1. Rb2CaZnF6 (space group Fm-3m), on the lattice of Rb2CaCdF6: AK13 theoretical Eg^dir 8.003 eV
2. wolframite nickel tungstate, (100) in-plane biaxial strain of +3%: SevenNet-l3i5 (machine-learned potential) (remark: not the ground state) atomic volume 11.6 Å3/atom; vs measured: unstrained NiWO4 (P2/c): volume 10.65 Å³/atom (diffraction)
3. Ba3V2O8 (space group R-3m), -1.5% biaxial strain in the (0001) plane, other dimensions held: HSE06 hybrid DFT theoretical Eg^dir 5.695 eV, strain energy Es 3.687 meV/atom, average in-plane stress (tensile positive) -2.566 GPa; vs measured: unstrained Ba3V2O8 (R-3m): optical gap 3.57 eV (powder, diffuse reflectance edge)
4. IrRhZnGa (space group F-43m), +3% biaxial strain in the (110) plane: r2SCAN meta-GGA theoretical band-gap energy 0.00 eV
5. alpha-silver gallium oxide, under uniaxial strain of +3% in the [1-100] direction, other dimensions fixed: DFT (PBEsol) strain energy Es 6.887 meV/atom, uniaxial stress (+ tensile, − compressive) 6.625 GPa
6. ordered BaS0.25Se0.75 (space group #65), (100) in-plane biaxial strain of +2.4%: DFT (PBEsol) min. optical phonon freq. at Γ (imag. as negative) 53.25 cm-1, average ε∞ 5.294, directionally averaged long-wavelength refractive index 2.301
7. H3F2 (space group P1), at 3 GPa: r2SCAN+D3(BJ) theoretical density 1.652 g/cc, mean nearest-neighbour distance 0.941 Å, minimum first-shell distance around H 0.740 Å, dilatation ΔV/V -26.02 %
8. AgMn2GaSe4 (space group #121): r2SCAN meta-GGA (remark: not the ground state) theoretical density 4.972 g/cc, mean nearest-neighbour distance 2.480 Å, length of lattice vector a 5.973 Å, cell parameter along the c axis 11.30 Å, mean distance d_avg of the 4 nearest atoms from the Mn site 2.546 Å
9. Ca4AsSeSCl (space group #119), under uniaxial strain of +1% in the [100] direction, other dimensions fixed: B3LYP theoretical Eg^dir 2.682 eV
10. Ca2ZnO2ClBr (space group #107): SevenNet-l3i5+D3(BJ) (machine-learned potential) incompressibility 56 GPa
11. CrPt4 (space group #87): MS0 (remark: not the ground state; doubtful: it includes the strain energy of another functional's geometry) formation energy per atom -0.19 eV atom⁻¹
12. Ta4NbV2 (space group #65): HSE06 hybrid DFT (remark: doubtful: the k-mesh, or the interpolation on it, may be too coarse) D(E) averaged from about 0.4 eV below to about 0.4 eV above EF 0.629 states/eV per atom